First-principles data

Q: What does DFT-r2SCAN give for CuLuSe<sub>2</sub> (space group Pnma)?
A: The theoretical density is 7.32 g cm⁻³, the formation energy with respect to competing phases is 17 meV atom⁻¹ and the cohesion energy is 4.67 eV/atom.
In experiments on CuLuSe2 (trigonal, P-3), the density is 7.35 g/cm³ (X-ray).

Q: What does DFT-r2SCAN give for Ti6Pt7Ge5Sb2 (space group P1)?
A: The theoretical density is 9.91 g cm⁻³, the formation energy with respect to competing phases is 95 meV atom⁻¹, the cohesion energy is 5.45 eV/atom and the N(E<sub>F</sub>) is 0.44 per eV per atom.

Q: What does r2SCAN+rVV10 give for gallium antimonate (space group P2<sub>1</sub>/c)?
A: The electron band mass is 0.27 m_0.

Q: What does HSEsol give for Hg<sub>23</sub>Mg<sub>7</sub>LiBS<sub>32</sub> (space group Cm)?
A: The ΔH<sub>f</sub> is -0.57 eV/atom.

Q: What does DFT-r2SCAN give for HgCdSi2As4 (space group P2221)?
A: The volume per atom is 24.0 Å3/atom.

Task: estimate the r2SCAN+rVV10 result for HfY<sub>2</sub>Ca<sub>2</sub>Si<sub>3</sub>O<sub>13</sub> (space group P-1).
Answer: net spin moment 0.00 μ_B/atom

Q: What does DFT-r2SCAN give for YCaSbTe (space group P4/mmm)?
A: The incompressibility is 52 GPa.

Task: estimate the DFT-r2SCAN result for AgGe<sub>10</sub>O<sub>16</sub> (space group C2).
Answer: theoretical density 5.74 g cm⁻³, cohesion energy 4.76 eV/atom and N(E<sub>F</sub>) 0.055 per eV per atom

Q: What does DFT-r2SCAN give for GeSi (space group P2<sub>1</sub>)?
A: The volume per atom is 21.4 Å3/atom.

Task: estimate the DFT-r2SCAN result for the (103) facet of BeMgO<sub>2</sub> (space group I-42d).
Answer: surface energy per unit area 1.62 J/m2

Task: estimate the r2SCAN+rVV10 result for CsCuZn12Al2 (space group P-62m).
Answer: net spin moment 0.00 μ_B/atom

Q: What does r2SCAN+rVV10 give for the (100) facet of SnHgCu<sub>2</sub>Te<sub>2</sub>S<sub>2</sub> (space group C2)?
A: The surface energy per unit area is 0.41 J/m2.

Task: estimate the DFT-PBEsol result for the (111) facet of VTiB<sub>3</sub> (space group Cmcm).
Answer: surface energy per unit area 3.65 J/m2

Q: What does DFT-r2SCAN give for the (10-14) facet of TaLaN<sub>2</sub> (space group R-3m)?
A: The surface energy per unit area is 1.10 J/m2.

Task: estimate the DFT-r2SCAN result for Hf<sub>8</sub>RbN<sub>9</sub> (space group P-3m1).
Answer: incompressibility 210 GPa

Task: estimate the DFT-PBEsol result for Nb<sub>4</sub>Sc<sub>4</sub>Ba<sub>7</sub>KO<sub>24</sub> (space group P-43m).
Answer: ΔH<sub>f</sub> -3.12 eV/atom

Task: estimate the r2SCAN+rVV10 result for WRe2I9 (space group P21/m).
Answer: shear modulus of elasticity 9 GPa and modulus of elasticity 23 GPa

Task: estimate the DFT-r2SCAN result for ZrAsP (space group Pnma).
Answer: volume per atom 17.9 Å3/atom

Q: What does r2SCAN+rVV10 give for Ag<sub>2</sub>CuPt<sub>3</sub> (space group P-3m1)?
A: The theoretical density is 15.94 g cm⁻³, the formation energy with respect to competing phases is 5 meV atom⁻¹, the cohesion energy is 4.91 eV/atom and the N(E<sub>F</sub>) is 0.38 per eV per atom.

Task: estimate the HSE06+D3 result for AgC<sub>12</sub>As<sub>4</sub>N<sub>12</sub>F<sub>31</sub> (space group P1).
Answer: ΔH<sub>f</sub> -1.22 eV/atom

Q: What does DFT-r2SCAN give for a helium interstitial in TaLaNaKO<sub>5</sub> (space group P4/nmm) (remark: in a cell of 18 atoms)?
A: The binding energy (BE) of one additional He atom is -0.62 eV and the volume change on inserting one He atom is 3.4 Å^3.

Task: estimate the r2SCAN+rVV10 result for dimorphite (As4S3) (space group Pnma).
Answer: ΔH<sub>f</sub> -0.12 eV/atom

Q: What does r2SCAN+rVV10 give for Li3Zn4GaAl2Si10S10 (space group Cm)?
A: The theoretical density is 2.82 g cm⁻³, the formation energy with respect to competing phases is 23 meV atom⁻¹ and the cohesion energy is 4.16 eV/atom.

Task: estimate the DFT-r2SCAN result for a hydrogen interstitial in V<sub>8</sub>Sc<sub>12</sub>C<sub>19</sub> (space group P2/m).
Answer: binding energy (BE) of one additional H atom 1.20 eV, volume change on inserting one H atom -1.0 Å^3 and H-induced change in net cell magnetic moment (one atom added) 0.00 μ_B

Task: estimate the r2SCAN+rVV10 result for BiNaKS<sub>2</sub> (space group P-1).
Answer: ΔH<sub>f</sub> -0.93 eV/atom

Q: What does DFT-r2SCAN give for the (110) facet of Zr<sub>3</sub>As (space group P4<sub>2</sub>/n)?
A: The surface energy per unit area is 1.67 J/m2.

Q: What does r2SCAN+U give for Fe<sub>2</sub>Se<sub>3</sub>O<sub>10</sub> (space group C2/c)?
A: The maximum local moment m<sub>max</sub> is 3.94 μ_B, the saturation magnetic polarisation J<sub>s</sub> is 0.00 T and the energy of the lowest non-ferromagnetic order relative to the ferromagnetic state is -30 meV per magnetic atom.

Task: estimate the DFT-r2SCAN result for the (114) facet of Ni<sub>6</sub>Y<sub>2</sub>TbB<sub>6</sub>C<sub>3</sub> (space group I4/mmm) (treated as non-magnetic).
Answer: surface energy per unit area 1.78 J/m2

Task: estimate the DFT-r2SCAN result for the (10-1) facet of Nb<sub>4</sub>Cd<sub>3</sub>HgO<sub>14</sub> (space group C2).
Answer: surface energy per unit area 0.95 J/m2

Task: estimate the DFT-r2SCAN result for ScFe2Si2 (space group I4/mmm) (transition: Curie).
Answer: magnetic energy difference E<sub>disordered</sub> − E<sub>ordered</sub> 167 meV per spin, local magnetic moment ratio m<sub>disordered</sub>/m<sub>ordered</sub> 93 % and pressure change on spin disordering -1.0 GPa

Task: estimate the DFT-r2SCAN result for Sr8Ag3Te10 (space group P-3m1).
Answer: net spin moment 0.00 μ_B/atom

Task: estimate the DFT-r2SCAN result for Cu<sub>5</sub>As<sub>2</sub> (space group R-3m).
Answer: volume per atom 15.6 Å3/atom
In experiments on Cu5As2 (Ibam), the volume is 13.57 Å³/atom (diffraction).